Computed values

YPd$_6$In (P4/mmm) by PBE → computed band gap 0.00 eV
TmHg$_3$ (P6$_3$/mmc) by r2SCAN → formation energy -0.38 eV/atom
Ba$_2$BeBiN (Cmcm) by r2SCAN → formation energy -1.00 eV/atom
ThNiAsN (P4/nmm) by r2SCAN → density 9.16 g/cm³, energy above competing phases -120 meV/atom, cohesive energy 5.86 eV/atom, states at Fermi level 0.38 per eV per atom
Lu$_2$PbC (P6$_3$/mmc) by r2SCAN → shear modulus 58 GPa, Young's modulus 143 GPa
BeCO3 (Pma2) by PBE0 → volume 10.2 Å³/atom
Cs$_2$Cu$_2$PdO$_4$ (P2$_1$/m) by r2SCAN → density 5.50 g/cm³, energy above competing phases 41 meV/atom, cohesive energy 3.71 eV/atom
calomel (HgCl) by r2SCAN+rVV10 → magnetic moment 0.00 μB/atom
Bi$_2$FeAlO$_6$ (C2/m) by r2SCAN+U → formation energy -1.94 eV/atom
LiCaAgC$_4$ (Cm) by r2SCAN → density 3.37 g/cm³, energy above competing phases 325 meV/atom, cohesive energy 5.11 eV/atom
cubic perovskite CsCaF3 (Pm-3m) by r2SCAN → bulk modulus 55 GPa [measured: bulk modulus 50.9 GPa (from measured elastic constants)]
Hf$_6$Pt$_{16}$Si$_7$ (Fm$\bar{3}$m) by r2SCAN → density 16.11 g/cm³, energy above competing phases 57 meV/atom, cohesive energy 6.58 eV/atom, states at Fermi level 0.33 per eV per atom